MgO4Ru (space group P2/c)
functional: HSE03
computed band gap E_g: 0.00 eV

In4MgO8Zn (space group F-43m), -2.25% uniaxial strain along [111]
functional: optPBE-vdW
computed band gap E_g: 1.73 eV

Ba-I
functional: mBEEF
D(E) averaged from about 0.2 eV below to about 0.2 eV above E_F: 1.314 states/eV per atom
avg. Fermi velocity v_F: 3.632 10⁵ m/s

BrCs2FrI2 (space group Cm)
functional: DFT-r2SCAN
volume per atom: 56.6 Å3/atom

Ni3PtSr2 (space group R-3m), on the lattice of Sr2PtPd3
functional: BLYP
D(E) averaged from about 0.2 eV below to about 0.2 eV above E_F: 0.906 states/eV per atom

IrPtScZn (space group F-43m)
functional: DFT-HSE06
volume per atom: 15.3 Å3/atom

AlRuGa (space group Pmmm)
functional: SOGGA
formation energy from the elements: -0.37 eV per atom

ordered Mg0.5Cd0.5Se (space group Cm)
functional: DFT-HSE06
crystal density: 4.427 g cm⁻³
⟨d_NN⟩: 2.596 Å
lattice constant a: 7.405 Å
lattice parameter b: 12.82 Å
c lattice constant: 7.412 Å
∠(a, c) of the conventional cell: 109.6 °

Cu2CdSiSeTe3 (space group Cm)
functional: DFT-HSE06
computed minimum vertical band gap: 1.266 eV
hole conductivity effective mass (directional harmonic mean): 0.248 mₑ

CuInSi2O6 (space group R32)
functional: DFT-PBEsol
speed of sound (shear waves, polycrystal): 3.925 km s⁻¹
Debye temperature Θ_D from the average sound velocity: 634.5 K

CsNaSe (space group P4/nmm)
functional: DFT-PBEsol
low-frequency dielectric constant: 9.1

BiIn4Sb2Se (space group I-42m), +1% biaxial strain in the (100) plane
functional: DFT-r2SCAN
c lattice constant: 13.30 Å
crystal density: 5.688 g cm⁻³
⟨d_NN⟩: 2.829 Å
d_min(Se–first shell): 2.793 Å
distance from Se to its farthest first-shell neighbor: 2.793 Å
ε_⊥ (normal to the (100) plane): -1.283 %

Sr2Si2As3P (space group C2)
functional: DFT-PBEsol
remark: doubtful
low-frequency dielectric constant: 18.5

AsBaO6V (space group P312)
functional: PET-OMAD-S (machine-learned potential)
bulk elastic modulus: 100 GPa

Cd5STeSe3 (space group P1)
functional: DFT-HSE06
computed band gap E_g: 1.51 eV

Mg2V2O7 (space group C2/m)
functional: PET-OMAD-S (machine-learned potential)
lowest Γ-point phonon frequency excluding acoustic modes (imaginary reported as negative): 103.4 1/cm

BCl3 (space group P63/m), at 4 GPa
functional: PET-OMat-S+D3(BJ) (machine-learned potential)
volume per atom: 20.2 Å3/atom
observed: BCl3 (P63/m) at ambient pressure: volume = 26.21 Å³/atom (diffraction)

Pt9Al2Ga (space group P-3m1)
functional: PET-OMat-S (machine-learned potential)
bulk elastic modulus: 213 GPa

Be2Cd2MgTe5 (space group I-4m2)
functional: DFT-PBEsol
remark: doubtful: two programs disagree under PBEsol
linear birefringence (e-ray index minus o-ray index): 0.011

CaCl2I2Rb2 (space group I4/mmm), at 4.5 GPa
functional: HSE06+BSE
BSE refractive index at 589 nm: 1.978

Al4CuRu (space group R-3m)
functional: optB86b-vdW
D(E) averaged from about 0.2 eV below to about 0.2 eV above E_F: 0.377 states/eV per atom

GaOSc2Ti (space group P4/mmm)
functional: DFT-r2SCAN
formation energy from the elements: -1.54 eV per atom

wurtz-stannite Ag2CdS4Si, +2.4% biaxial strain in the (010) plane
functional: DFT-PBEsol
remark: doubtful
low-frequency dielectric constant: 10.0

MnAu2Ga (space group Fm-3m), +2.4% uniaxial strain along [110], other dimensions held
functional: DFT-HSE06
magnetic moment per atom: 1.14 μ_B/atom